Measurements on Na3AlF6 (P21/c) find a = 5.414 Å (monoclinic alpha phase, 295 K, P21/n setting, diffraction, on the paper's own axes). According to DFT (r2SCAN), sodium hexafluoroaluminate (P21/c) has an a of 5.358 angstrom, a length of lattice vector b of 5.583 angstrom and a c of 9.364 angstrom.